Cs2Sr(N3)4 (Cmcm): theory against experiment

Volume: calculated: DFT (r2SCAN) 18.16 Å³/atom | expt.: 18.13 Å³/atom (diffraction)